DFT results

With rev-vdW-DF2, we obtain for SnAs2CSe5 (No. 156) a volume of 21.5 Å^3/atom.
With HSE06, we obtain for ScIn2GaN4 (No. 8) (under an applied pressure of 7.5 GPa) a calculated band gap Eg of 2.31 eV.
Calculations on YAlN2 (P3m1) with r2SCAN yield a volume of 14.3 Å^3/atom.
With rVV10, we obtain for GeSc4Te7 (No. 164) a ρ_calc of 5.230 g/cm3, an average distance from each atom to its closest neighbor of 2.920 angstrom, a length of lattice vector a of 4.190 angstrom, a c-axis lattice parameter of 23.92 angstrom and an average nearest-neighbor distance at the 6-coordinate Sc site of 2.976 angstrom.
With MS2, we obtain for SrCu4As2 (No. 166) (ε_biax = -2% in the (0001) plane) a calculated band gap Eg of 0.00 eV.
With PET-OMat-S+D3(BJ) (machine-learned potential), we obtain for TaNbP2 (No. 7) a lowest optical phonon frequency at Γ (imaginary shown as negative) of 132.6 cm⁻¹.
Calculations on diamond-cubic germanium (No. 227) with WC yield a volume of 23.0 Å^3/atom. Measurements on it find a volume of 22.64 Å³/atom (298 K, diffraction).
With PBEsol, we obtain for MgAg2GeTe4 (No. 82) a formation energy per atom of -0.22 eV atom⁻¹.